Calculated properties

PBEsol predicts that sulvanite-type Cu$_3$TaS$_4$ (P$\bar{4}$3m) has a density of 5.132 g cm⁻³, an average distance from each atom to its closest neighbor of 2.321 Å, a unit-cell edge length a of 5.448 Å and a mean distance between the tantalum site and the 4 closest atoms of 2.308 Å. Measurements on it find a = 5.519 Å (powder, X-ray diffraction). LDA predicts that TiB (Pnma) has a mean density of states in a window of roughly ±0.2 eV centred on E$_F$ of 0.520 states/eV per atom. vdW-DF3-opt1 gives SnS (Imm2) (-1% uniaxial strain along [001]) a theoretical energy band gap of 0.00 eV. Measurements on unstrained SnS (alpha-SnS, orthorhombic Pnma) find a band gap of 1.05 eV. optB88-vdW predicts that SrLaRu$_2$Ge$_2$ (P4mm) (shear strain of +6.75% between the [100] and [001] directions) has a mean density of states in a window of roughly ±0.2 eV centred on E$_F$ of 0.728 states/eV per atom. r2SCAN+D3(BJ) predicts that ZrTe$_2$O$_6$ (P$\bar{3}$m1) (remark: doubtful) has a lattice parameter c of 5.226 Å. PBEsol gives MgPb4S2Se3 (R3m) an enthalpy of formation of -0.50 eV per atom. WC gives Bi2CuAgO4 (P-6m2) (on the lattice of Y2CuAgO4) (remark: doubtful: the gap is so narrow that the bands may be inverted) an orientationally averaged effective hole mass (harmonic average) of 1.283 mₑ. PBEsol+DMFT gives BaAu3Ni2 (P6/mmm) a maximum PM-phase persistent d-shell moment of 0.250 Bohr magnetons, a maximum instantaneous local moment of a d shell of 0.956 Bohr magnetons and a quasiparticle mass enhancement 1/Z of 1.871. PBEsol gives perovskite KZnF$_3$ (Pm$\bar{3}$m) (+2.4% (110) biaxial strain, out-of-plane dimension fixed) a static dielectric constant ε$_0$ of 11.7. In experiments on unstrained KZnF3 (Pm-3m), the static permittivity is 8.85. rev-vdW-DF2 predicts that MoReS4 (P21/m) has a mean density of states in a window of roughly ±0.4 eV centred on E$_F$ of 0.302 states/eV per atom. r²SCAN predicts that MgTl$_2$CdF$_6$ (P4/mmm) (under an applied pressure of 3 GPa) has a CBM effective mass of 0.46 mₑ. PET-MAD-S 1.6+D3(BJ) (machine-learned potential) gives C$_{38}$H$_{22}$ (P2$_1$/c) a lowest q = 0 optical phonon frequency ν$_{opt}$ (minus sign if imaginary) of 30.70 cm⁻¹. PBEsol predicts that GeSi$_3$C$_3$Sn (P3m1) (uniaxial strain ∥ [0001]: -3%, transverse dimensions constant) has a mean density of states in a window of roughly ±0.4 eV centred on E$_F$ of 0.128 states/eV per atom and a tension-positive uniaxial stress of -10.15 GPa. PBE+U gives Ba$_2$MnTaO$_6$ (I4/mmm) a unit-cell edge length a of 5.882 Å and a lattice parameter c of 7.934 Å. vdW-DF-cx gives Sn$_6$Se$_5$Te (P$\bar{3}$m1) (remark: doubtful: it includes the strain energy of another functional's geometry) an enthalpy of formation of -0.51 eV per atom. r²SCAN gives YGaCl6 (Fm-3m) a Poisson's ratio (Voigt–Reuss–Hill average) of 0.296, a polycrystalline P-wave velocity of 5.452 km/s, a polycrystalline shear wave velocity of 2.937 km/s and a θ$_D$ from the mean sound velocity of 310.8 K. MS-PBEl gives La3TiSb5 (P63/mcm) a theoretical energy band gap of 0.00 eV. r2SCAN+rVV10 gives SnS$_2$ (R$\bar{3}$m) (+1.5% equibiaxial strain in (10$\bar{1}$0)) a theoretical smallest valence-to-conduction band gap at the same k-point of 1.964 eV. In experiments on unstrained SnS2 (P-3m1), the smallest direct gap is 2.88 eV (optical measurement). revTPSS gives CuHg2InS4 (Cm) (-3.6% biaxial strain in the (100) plane) a theoretical energy band gap of 0.00 eV. PBEsol gives MgNbCo$_2$ (Fm$\bar{3}$m) a θ$_D$ from the mean sound velocity of 453.0 K. r2SCAN+rVV10 predicts that C6H6Cl6FeO9Ru2 (P-1) (at 1.5 GPa) has a maximum atom-resolved spin moment of 3.488 Bohr magnetons. WC predicts that Bi$_2$S$_3$ (R$\bar{3}$m) (under an applied pressure of 2 GPa) has a mean density of states in a window of roughly ±0.2 eV centred on E$_F$ of 0.208 states/eV per atom. PBEsol gives AlB2-type HfB$_2$ (P6/mmm) (uniaxial [0001] strain of +1%) (remark: without LO-TO splitting) a highest phonon wavenumber at q = 0 (without LO–TO splitting) of 829 cm⁻¹. r²SCAN gives Sc4InN5 (I4/m) a theoretical energy band gap of 1.32 eV.